formula  symmetry  functional  result  measured
monoclinic Hf6C5  #12  DFT (r2SCAN)  r2SCAN square-wire resistivity ρ (w = 8 nm, T = 300 K) 29.6 μΩ·cm  -
α-TeO2  -  hybrid DFT (HSE06)  V/N 15.4 A^3/atom  volume = 14.70 Å³/atom (diffraction)
hexagonal AgAlO2  #194  DFT (r2SCAN)  κph,a (300 K, r2SCAN BTE) 44.91 W/mK; b-axis lattice thermal conductivity at 300 K from the Boltzmann transport equation with r2SCAN 44.91 W/mK; lattice thermal conductivity along the c axis at 300 K (BTE, r2SCAN) 38.79 W/mK; Λ at κ_cum/κL = 0.5 (r2SCAN phonon BTE, 300 K) 43.3 nm; average LTC at 300 K excluding isotope scattering, from r2SCAN Boltzmann transport calculations 43.49 W/mK; Γ_4ph/Γ_total of heat-carrying phonons at 300 K (r2SCAN, BTE) 12.1 %  -
orthorhombic Li2SiS3  #36  HSE06+D3  V/N 18.4 A^3/atom  -